Ag3Cl6In2Li in No. 5 was studied in r2SCAN, where its mean electronic relative permittivity equals 4.265 and its long-wavelength refractive index (mean over directions) equals 2.065.

In experiments on LuF3 (Pnma), the electronic permittivity is 2.529 (along a, 295 K, polarized infrared reflectance) and the refractive index is 1.525 (at 589 nm). Within r2SCAN+D3(BJ)-ATM, LuF3 in Pm-3m (started as Pm-3m) is found to have a mean electronic relative permittivity of 1.945, a long-wavelength refractive index (mean over directions) of 1.395 and a birefringence (extraordinary less ordinary index) of 0.000.

Within r2SCAN, Zn5S3Te2 in C2 is found to have a mean electronic relative permittivity of 6.527 and a long-wavelength refractive index (mean over directions) of 2.555.

MgCd4S2Se3 in R3m was studied in PBEsol (remark: doubtful), where its mean electronic relative permittivity equals 6.707, its mean lattice thermal conductivity at 300 K equals 5.640 W/(m K), its lattice thermal conductivity across the c axis at 300 K equals 6.254 W/(m K), its lattice thermal conductivity along the c axis at 300 K equals 4.413 W/(m K), its mean lattice thermal conductivity at 300 K with a single isotope of each element equals 5.754 W/(m K) and its long-wavelength refractive index (mean over directions) equals 2.590.

Within PBEsol, AsLiSr in No. 187 (keeping the LiBaAs lattice) (remark: doubtful) is found to have a mean electronic relative permittivity of 9.986 and a long-wavelength refractive index (mean over directions) of 3.160.

Within HLE16, AuGaSe2O8 in C2/m is found to have a mean electronic relative permittivity of 2.909 and a long-wavelength refractive index (mean over directions) of 1.706.

InKO6Si2 in No. 15 was studied in r2SCAN+D3(BJ), where its mean electronic relative permittivity equals 2.927 and its long-wavelength refractive index (mean over directions) equals 1.711.

Br3CsIn in No. 44 was studied in PBEsol, where its mean electronic relative permittivity equals 3.086 and its long-wavelength refractive index (mean over directions) equals 1.757.